Within LDA, ZrGeO4 (R-3m) (on the lattice of ZrHfO4) is found to have a computed band gap of 1.12 eV. Within BEEF-vdW, Be₄NaAs₃ (P4/mmm) is found to have a formation energy of -0.16 eV/atom. Within r2SCAN+SOC, Nb₁₀Ge₇ (P-31m) is found to have a volume of 16.7 Å³/atom. ordered Sc₁.₅Ga₀.₅N (P6₃/mmc) was studied in r²SCAN, where its density of states within about 0.4 eV of the Fermi level equals 0.285 states/eV per atom. In experiments on unstrained ZrB12 (Fm-3m), the volume is 7.82 Å³/atom (293 K, diffraction). Within OFR2, zirconium dodecaboride (Fm-3m) (biaxial ε∥ = +2.4%, (111) plane) is found to have a volume of 8.2 Å³/atom. Within r²SCAN, PuB12 (Fm-3m) is found to have a magnetic moment of 0.34 μB/atom. PbLu₃C (Pm-3m) (keeping the Lu₃SnC lattice) was studied in GGA-PBEsol, where its Poisson's ratio (Hill average) equals 0.203, its longitudinal speed of sound in a polycrystal equals 4.055 km/s, its transverse speed of sound in a polycrystal equals 2.476 km/s and its elastic Debye temperature equals 296.8 K. Within OFR2, HfTi₂CrN₄ (R3m) is found to have a computed band gap of 0.00 eV. Nb₂Al₂C₃ (C2/m) was studied in RPA@r2SCAN, where its formation energy equals -0.07 eV/atom. Ni₂PtCoSi₄ (Pm) was studied in LDA, where its density of states within about 0.2 eV of the Fermi level equals 0.279 states/eV per atom. Within HSE06+D3, C₃₄H₄₄ (P-1) (at a pressure of 1.5 GPa) is found to have a longest distance from H to its first shell of neighbours of 1.097 Å and a change in volume of -8.877 %. Within HSE06, PtSn₂Te₆ (P-3m1) (biaxial ε∥ = -2.4%, (10-10) plane) is found to have a density of states within about 0.2 eV of the Fermi level of 0.253 states/eV per atom. Pd₆RhCr (P4/mmm) (biaxial ε∥ = -3%, (110) plane) was studied in r²SCAN (remark: doubtful), where its strain normal to the (110) plane equals 4.134 %. InK₄BrCl₄ (Cm) (biaxial ε∥ = -2.4%, (001) plane) was studied in r²SCAN, where its longest distance from In to its first shell of neighbours equals 3.271 Å and its strain normal to the (001) plane equals 1.927 %. Sn₂ZnCa₄ (R-3m) was studied in PET-OMat-S (machine-learned potential), where its volume equals 31.0 Å³/atom. Within mBJ, CuYSTe (P2₁/c) is found to have a computed smallest direct gap of 0.811 eV.